First-principles data

SnTiO3 (P2_1/m)
functional: PBEsol
volume: 14.1 Å³ per atom

V2AlC (R3m)
functional: r2SCAN
formation energy: -0.60 eV per atom
experimental value: V2AlC (P63/mmc): formation enthalpy = -188 kJ/mol, or -0.488 eV per atom (give or take 0.037, at 298 K, from a reaction's equilibrium temperature)

PdNb2Te6 (C2/m)
functional: HSE06
remark: doubtful: it includes the strain energy of another functional's geometry
formation energy: -0.54 eV per atom

Al5PSb4 (I-4)
functional: DD-PBE0
calculated band gap: 1.62 eV

SrCaS4 (P2/c)
functional: r2SCAN
volume: 24.8 Å³ per atom

MnHfO3 (R-3), on the lattice of MnPtO3
functional: r2SCAN
lowest optical phonon at the zone centre (negative if imaginary): 127.1 cm⁻¹

Ti4HfC4 (I4/m)
functional: optB88-vdW
density of states within about 0.2 eV of the Fermi level: 0.292 states/eV per atom

Y3PdIn2Al3 (P-62m)
functional: SevenNet-l3i5 (machine-learned potential)
volume: 22.1 Å³ per atom

Tl3Ga3S3Te2Se (P31m)
functional: r2SCAN+D3(BJ)
remark: without LO-TO splitting
highest zone-center phonon: 265 cm⁻¹

Pd4PtAg4 (I4/mmm), uniaxial [001] strain of +1%
functional: r2SCAN
lowest optical phonon at the zone centre (negative if imaginary): 99.16 cm⁻¹

Pb5STe4 (C2/m)
functional: PBEsol
lowest optical phonon at the zone centre (negative if imaginary): 32.60 cm⁻¹

WPt2Ni (I-4m2)
functional: EAM (force field)
remark: doubtful: it relaxed to a cell whose proportions differ from the given one's by over 8%
bulk modulus: 223 GPa

RbAgSe (P4/nmm)
functional: AM05
volume: 28.0 Å³ per atom

V3PtN (Pm-3m)
functional: r2SCAN
formation energy: -0.89 eV per atom

CsKSn2O3 (C2)
functional: r2SCAN+rVV10
volume: 23.2 Å³ per atom

monoclinic ZrMo2O8 (C2/c), uniaxial [010] strain of -0.8%
functional: r2SCAN
lattice constant a: 11.53 Å
lattice constant b: 7.856 Å
lattice constant c: 7.482 Å
density: 4.766 g/cm³
mean distance to the nearest neighbour: 1.827 Å
shortest distance from Mo to its first shell of neighbours: 1.682 Å
experimental value: ZrMo2O8 (C2/c): a = 11.433, b = 7.935, c = 7.46 Å (single crystal, single-crystal diffraction, on the paper's own axes); unstrained ZrMo2O8 (monoclinic, C2/c): density = 4.771 g/cm³ (powder, X-ray density, X-ray diffraction)